Calculations on a 2D sheet of BiSbTe$_3$ (#160) (3L) with HSE06@PBE yield a computed band gap of 0.54 eV.

Calculations on Li2MgBi (P4/mmm) with PBE yield a bulk modulus of 31 GPa.

With PW91, we obtain for lead-site silver (next to 3 S and 3 Se) in trigonal Pb3SSeTe (P3m1, trigonal) (1 in 12) a computed gap between filled and empty levels of 0.000 eV.

With HSE06, we obtain for a sheet of Ga2SeS (remark: doubtful) an electron affinity of 3.32 eV.

With PBEsol, we obtain for Zn substituting for Al (Zn$_\text{Al}$) in AlAs$_3$GaIn$_2$Sb (#6) (1 in every 4 substituted) a lattice constant a of 6.936 Å, a lattice constant b of 4.143 Å, a lattice constant c of 7.390 Å, a mean distance from the doped site to its 4 nearest neighbours of 2.478 Å and a change in volume per atom of -0.734 %.

With PBE+D3(BJ), we obtain for a neutral Se vacancy in Se (P3121) (27-atom cell) (remark: doubtful: the moment doesn't fit the electron count, so bands are partly filled on this k-mesh) a computed gap between filled and empty levels of 0.000 eV.

With PET-OMAD-S (machine-learned potential), we obtain for a neutral H interstitial in MoN (P63/mmc) (32-atom cell, Mo-rich) a defect formation energy of 1.62 eV.

Calculations on ordered Al$_{0.5}$In$_{0.5}$P (#115) with WC yield a bulk modulus of 75 GPa.

Calculations on zinc-blende carborundum (110) (7.7 Å thick hydrogen-passivated film) with HSE06@PBE yield an ionization potential of 5.70 eV.

Calculations on cubic zinc monosulfide (110) (slab thickness = 3.8 Å) with PBE yield a surface energy of 0.31 J/m².

Calculations on a (100)-oriented slab of ordered Zr$_{0.5}$Ti$_{0.5}$Si (thickness: approx. 7 Å, indexing: ordered cell, substitution: Ta for outermost Ti) with PBEsol (remark: doubtful: the average over energy may be far from the value at the Fermi level itself, and can even change the other way) yield a density of states within about 0.2 eV of the Fermi level of 0.628 states/eV per atom.

Calculations on HgK$_2$O$_2$ (100) (#139) (slab thickness = 3.9 Å) with HSE06@PBE yield an ionization potential of 4.06 eV.

With PBE, we obtain for CdMnTe$_2$ (11$\bar{2}$0) (#164) (slab thickness = 4.2 Å) an ionization potential of 5.16 eV.

Calculations on AsGePZn (#160) with revPBE yield a density of states within about 0.4 eV of the Fermi level of 0.235 states/eV per atom.

Calculations on Zn substituting for Rh (Zn$_\text{Rh}$) in Al$_3$Rh (#123) (1 in every 8 substituted) with PBE yield a lattice constant a of 2.836 Å, a lattice constant c of 7.634 Å, a mean distance from the doped site to its 12 nearest neighbours of 2.709 Å and a change in volume per atom of -0.033 %.

With revPBE, we obtain for AuCu3-type LaPb$_3$ (111) (slab thickness = 11.5 Å) a computed band gap of 0.00 eV. When bulk LaPb3 (Pm-3m) is measured, the band gap is 0 eV (a metal, no gap).

Calculations on Si substituting for N (Si$_\text{N}$) in actinium mononitride (#186) (x_Si = 5.56%) with PBEsol (remark: doubtful: a missing or small moment may come from starting with too little spin, or none) yield a density of states within about 0.4 eV of the Fermi level of 0.306 states/eV per atom.

Calculations on zirconium(IV) oxide (100) (#137) (slab thickness = 9.0 Å) with PBEsol yield a surface energy of 1.53 J/m². As measured, ZrO2 (tetragonal, P42/nmc) has a mean surface energy of 0.9 J/m² (powder, nanostructure, surface enthalpy, nanocrystalline, area from XRD crystallite size, oxide melt solution calorimetry).

Calculations on a neutral Si vacancy (site 1 of 2) in kyanite (Al2SiO5) (P-1) (32-atom cell) with vdW-DF yield a net spin moment of the cell of 4 μB and a largest spin moment on one atom of 0.904 μB.

With LDA, we obtain for AsHg$_2$I (#160) a volume of 31.7 Å³ per atom.

With LDA, we obtain for chromium monosilicide (#194) a net moment of 0.83 μB per atom.

Calculations on Nb2Se3SBr4 (Cm) with PBE (remark: doubtful: it includes the strain energy of another functional's geometry) yield an energy of mixing from NbSe2Br2 and NbS2Br2 in the C2/m structure of 6.87 meV/atom.

With PBE+D3(BJ), we obtain for a sheet of InGaSSe (R3m) (4 layers) a cleavage energy of 0.31 J/m².

Calculations on H$_3$Ti$_2$Zr (#40) with PBE yield a lattice constant a of 4.758 Å, a lattice constant b of 13.13 Å and a lattice constant c of 4.238 Å.

With LDA, we obtain for Sc substituting for La (Sc$_\text{La}$) in Hf$_2$KLaO$_6$ (#121) (1 in every 4 substituted) a computed widest gap near the Fermi level of 3.776 eV and a computed gap between filled and empty levels of 3.776 eV.

With PBE, we obtain for Sn substituting for Al (Sn$_\text{Al}$) (next to 8 Al, 1 Ti and 3 W) in Al$_6$TiW (#12) (1 in every 18 substituted) a substitution energy of 1.34 eV.

Calculations on the (10-10) surface of TiNbRu4Al2 (R-3m) (3.8 Å film) with PBE yield a work function of 4.23 eV.

Calculations on Al$_2$GaN$_3$ (#8) with PW91 yield a computed widest gap near the Fermi level of 3.214 eV and a computed gap between filled and empty levels of 3.214 eV. As measured, Al2GaN3 (alloy, P63mc) has a band gap of 4.87 eV (film, optical transmittance and reflectance).

Calculations on a 2D sheet of ordered GeS$_{0.5}$Se$_{0.5}$ (#11) (2L) with HSE06@PBE yield a computed smallest direct gap of 1.975 eV. In the lab, bulk GeS0.5Se0.5 (alloy, Pnma) shows a smallest direct gap of 1.38 eV (polarised absorption and photoreflectance).

With LDA, we obtain for MnSi$_2$V (100) (#4) (slab thickness = 4.6 Å) (remark: doubtful: the gap is so narrow that the bands may be crossed or inverted) a computed smallest direct gap of 0.193 eV.

With SevenNet-0+D3(BJ) (machine-learned potential), we obtain for ordered In$_{0.5}$Al$_{0.5}$N (110) (#122) (slab thickness = 6.7 Å) a surface energy of 2.00 J/m².

With r²SCAN, we obtain for a 2D sheet of germanium(IV) selenide (#164) (4L) a computed band gap of 0.00 eV. In experiments on bulk GeSe2 (amorphous), the optical gap is 2.2 eV (optical absorption).